DFT results

monoclinic ZnInAl3 [#8] by PET-OMAD-S (machine-learned potential) (remark: doubtful; without LO-TO splitting) → top optical phonon 341 cm-1
monoclinic Pt2CoNi [#12] by DFT-PBEsol → bulk modulus 255 GPa
Ir4P4TeSe3 [R3] by PET-OMAD-S (machine-learned potential) → elastic constant C44 118.7 GPa, Poisson's ratio (Hill average) 0.249, longitudinal speed of sound in a polycrystal 5.490 km/s, transverse speed of sound in a polycrystal 3.173 km/s, elastic Debye temperature 409.6 K
tetragonal Ti3RhZn2 [#99] by DFT-r2SCAN → energy of formation -0.4 eV/atom
LaCa [R-3m] by DFT-PBEsol → energy of formation 0.1 eV/atom
cubic LiTaIrAl [#216] by MVS → calculated smallest direct gap 1.958 eV
LiNbOsSn [F-43m] by DFT (LDA) → shear modulus (Hill average) 82.18 GPa, Young's modulus (Hill average) 215.7 GPa, elastic constant C11 263.8 GPa, elastic constant C12 154.9 GPa, elastic constant C44 108.3 GPa
orthorhombic Ga2BiSbS8 [#65] by DFT-r2SCAN → density of states within about 0.4 eV of the Fermi level 0.409 states/eV per atom
rhombohedral Ga7P3AsSb3 [#160] by HSE12+SOC (remark: doubtful: the gap is so narrow that the bands may be crossed or inverted) → calculated smallest direct gap 0.118 eV
Sc2AlN3 [P-3m1], -1% biaxial strain in the (0001) plane by DFT-PBEsol → volume 10 Å³/atom
orthorhombic W2FeB2 [#71] by DFT-PBEsol → elastic Debye temperature 586.3 K
trigonal K3Ta2BiO9 [#164], +1.5% biaxial strain in the (0001) plane by DFT-PBEsol → lowest optical phonon at the zone centre (negative if imaginary) 123.9 cm⁻¹
tetragonal K2Ca2AsP [#115] by DFT-PBEsol → static permittivity 11
cubic CoPd7 [#225] by DFT-r2SCAN (remark: without LO-TO splitting) → top optical phonon 239 cm-1
tetragonal Al3BN2P2 [#115], +2.4% biaxial strain in the (001) plane, other dimensions held by DFT-PBEsol → lowest optical phonon at the zone centre (negative if imaginary) 169.8 cm⁻¹
HfS2 [C2/m] by DFT-PBEsol → volume 22 Å³/atom
tetragonal Ti3Zn2Ga [#123], +1.5% biaxial strain in the (001) plane by r²SCAN+SOC → volume 15 Å³/atom
monoclinic LaScIn2N4 [#12] by DFT-r2SCAN → density 6.996 g/cm³, mean distance to the nearest neighbour 2.302 Å, lattice constant a 10.82 Å, lattice constant b 3.369 Å, lattice constant c 6.176 Å, β of the conventional cell 98.34 °
tetragonal CaAu2O4 [#88] by DFT-r2SCAN → volume 13 Å³/atom; vs experiment: volume 12.86 Å³/atom (diffraction)
L10 IrMn [P4/mmm] by mBEEF → volume 13 Å³/atom; vs experiment: volume 13.53 Å³/atom (diffraction)
MgY2Te4 [R-3m] by rVV10 → hole mass (harmonic mean over directions) 0.589 m_e, shear modulus (Hill average) 17.47 GPa, Young's modulus (Hill average) 44.20 GPa, elastic constant C11 66.14 GPa, elastic constant C12 19.79 GPa
BeZnSe2 [R3m], +2% uniaxial strain along [0001] by DFT-HSE06 → calculated band gap 3.2 eV
SrRhAs [P63/mmc] by GAM → bulk modulus 61 GPa
ErPtP [F-43m] by DFT-r2SCAN (remark: doubtful: the run may have ended in a false, metastable or unconverged electronic or spin state) → lowest optical phonon at the zone centre (negative if imaginary) -102.2 cm⁻¹